Calculations on Nb3MoRu4 (space group Pmmm) (at 20 GPa) with DFT (r2SCAN) yield a lattice constant a of 2.913 Å, a lattice constant b of 5.845 Å, a lattice constant c of 6.823 Å, a density of 11.13 g/cm³, a mean distance to the nearest neighbour of 2.662 Å and a shortest distance from Mo to its first shell of neighbours of 2.646 Å.
Calculations on MnFePtNi (space group P4mm) (-2.4% biaxial strain in the (110) plane) with DFT-PBEsol yield a lattice constant a of 2.689 Å, a lattice constant c of 6.818 Å, a density of 12.29 g/cm³, a mean distance to the nearest neighbour of 2.465 Å, a shortest distance from Ni to its first shell of neighbours of 2.413 Å and a longest distance from Ni to its first shell of neighbours of 2.689 Å.
With DFT-PBEsol, we obtain for tetragonal TiZrBa2O6 (space group P4/mmm) (P = 12 GPa) a lattice constant a of 5.635 Å, a lattice constant c of 4.017 Å, a density of 6.635 g/cm³, a mean distance to the nearest neighbour of 2.130 Å, a shortest distance from Ba to its first shell of neighbours of 2.818 Å and a longest distance from Ba to its first shell of neighbours of 2.830 Å.
With DFT-PBEsol, we obtain for orthorhombic NbHf2ZrN4 (space group Cmmm) a lattice constant a of 6.333 Å, a lattice constant b of 8.966 Å, a lattice constant c of 3.167 Å, a density of 11.03 g/cm³, a mean distance to the nearest neighbour of 2.236 Å and a shortest distance from Hf to its first shell of neighbours of 2.239 Å.
Calculations on orthorhombic Tl2Ag2AsCl (space group Pmn2_1) (-2% [001] uniaxial strain) with DFT-PBE yield a lattice constant a of 4.646 Å, a lattice constant b of 9.234 Å, a lattice constant c of 8.125 Å, a density of 7.001 g/cm³, a mean distance to the nearest neighbour of 2.680 Å and a shortest distance from Ag to its first shell of neighbours of 2.431 Å.
With DFT (LDA), we obtain for HfZrO4 (space group Pmmn) (-0.5% uniaxial strain along [100]) a lattice constant a of 3.527 Å, a lattice constant b of 3.555 Å, a lattice constant c of 10.19 Å, a density of 8.671 g/cm³, a mean distance to the nearest neighbour of 2.061 Å and a shortest distance from Zr to its first shell of neighbours of 2.065 Å.
Calculations on WNb3S7Se (space group P3m1) (at 1.5 GPa) with PBE+D3(BJ) yield a lattice constant a of 3.260 Å, a lattice constant c of 23.70 Å, a density of 5.833 g/cm³, a mean distance to the nearest neighbour of 2.453 Å, a shortest distance from S to its first shell of neighbours of 2.425 Å and a longest distance from S to its first shell of neighbours of 2.455 Å.
Calculations on orthorhombic MoWNbSi6 (space group Imm2) (P = 8 GPa) with DFT (r2SCAN) yield a lattice constant a of 3.180 Å, a lattice constant b of 7.858 Å, a lattice constant c of 9.584 Å, a density of 7.506 g/cm³, a mean distance to the nearest neighbour of 2.585 Å and a shortest distance from Nb to its first shell of neighbours of 2.625 Å.
Measurements on unstrained Co6MgP4 (P-6m2) find a = 6.609, c = 3.38 Å (diffraction). With DFT (r2SCAN), we obtain for hexagonal Co6MgP4 (space group P-6m2) (+1% [0001] uniaxial strain) a lattice constant a of 6.480 Å, a lattice constant c of 3.370 Å, a density of 6.800 g/cm³, a mean distance to the nearest neighbour of 2.248 Å, a shortest distance from Mg to its first shell of neighbours of 2.683 Å and a longest distance from Mg to its first shell of neighbours of 2.804 Å.
Calculations on a two-dimensional structure of BiSb3Se4Te2 with DFT-PBE yield a lattice constant a of 4.175 Å, a lattice constant b of 7.258 Å, a mean distance to the nearest neighbour of 2.854 Å, a height between the outermost atoms of 7.254 Å, a shortest distance from Sb to its first shell of neighbours of 2.712 Å and a longest distance from Sb to its first shell of neighbours of 3.143 Å.
Calculations on cubic In3Co8V12C6 (space group Fm-3m) with DFT-PBE yield a lattice constant a of 10.90 Å.
Measurements on PtAs2 (Pa-3) find a = 5.968 Å (pyrite, 298 K, X-ray diffraction) and a density of 10.79 g/cm³ (300 K). With DFT-PBEsol, we obtain for PtAs2 (space group Pa-3) a lattice constant a of 5.983 Å, a density of 10.70 g/cm³ and a mean distance to the nearest neighbour of 2.451 Å.
In the lab, unstrained BN (hexagonal (layered), P63/mmc) shows a = 2.504, c = 6.661 Å. In the lab, unstrained BN (layered, graphite-like, P63/mmc) shows a density of 2.25 g/cm³. Calculations on h-BN (space group P63/mmc) (+3.6% uniaxial strain along [1-100]) with rev-vdW-DF2 yield a lattice constant a of 2.574 Å, a lattice constant c of 6.559 Å, a density of 2.239 g/cm³, a mean distance to the nearest neighbour of 1.460 Å, a shortest distance from B to its first shell of neighbours of 1.460 Å and a longest distance from B to its first shell of neighbours of 1.491 Å.
Calculations on monoclinic PtSnSe4 (space group C2/m) ((100)-plane biaxial strain: +1.2%) with PBE+D3(BJ) yield a lattice constant a of 12.58 Å, a lattice constant b of 3.856 Å, a lattice constant c of 6.657 Å, a density of 7.611 g/cm³, a mean distance to the nearest neighbour of 2.570 Å and a shortest distance from Se to its first shell of neighbours of 2.525 Å.
With DFT-PBEsol, we obtain for rhombohedral Al2Ga5SbAs6 (space group R3m) (P = 4 GPa) a lattice constant a of 3.983 Å, a lattice constant c of 68.44 Å, a density of 5.158 g/cm³, a mean distance to the nearest neighbour of 2.424 Å, a shortest distance from As to its first shell of neighbours of 2.411 Å and a longest distance from As to its first shell of neighbours of 2.429 Å.
With DFT (r2SCAN), we obtain for NbMo3 (space group Cmmm) a lattice constant a of 3.184 Å, a lattice constant b of 4.514 Å, a lattice constant c of 9.009 Å, a density of 9.767 g/cm³, a mean distance to the nearest neighbour of 2.723 Å and a shortest distance from Nb to its first shell of neighbours of 2.762 Å.